BLYP run on cubic Laves phase HfZn2 finished: v_L = 3.96 km/s, shear wave velocity = 2.10 km/s, Debye characteristic temperature = 270 K [experiment: Debye temperature = 289 K (calorimetric, low-temperature thermal measurement)]
vdW-DF-cx run on chalcopyrite CuInSe2 [I-42d] finished: B_0 = 60 GPa [experiment: bulk modulus = 72 GPa (X-ray diffraction in a diamond anvil cell)]
HSE06+D3 run on cubic GaMo4S8 finished: theoretical band gap E_g = 0.91 eV
revTPSS run on pyrite FeS2 [Pa-3] finished: B_0 = 161 GPa [experiment: bulk modulus = 141.2 GPa (X-ray diffraction in diamond-anvil cells)]
r2SCAN+rVV10 run on rocksalt BrLi [Fm-3m] finished: total (electronic + ionic) dielectric constant = 12.4 [experiment: static permittivity = 13.25]
PBEsol run on CdCs2Se8Sn3 [P2_12_12_1] finished: volume per atom = 33.1 Å³ per atom [experiment: volume = 33.44 Å³/atom (293 K, diffraction)]
vdW-DF3-opt2 run on T′-CuNd2O4 [I4/mmm] finished: unit cell dimension a = 3.949 angstrom, c-axis lattice parameter = 12.217 angstrom [experiment: a = 3.94, c = 12.15 Å (tetragonal)]
r2SCAN0 run on chalcopyrite-type P2SiZn finished: theoretical direct gap E_g^dir = 2.78 eV [experiment: smallest direct gap = 2.96 eV (298 K)]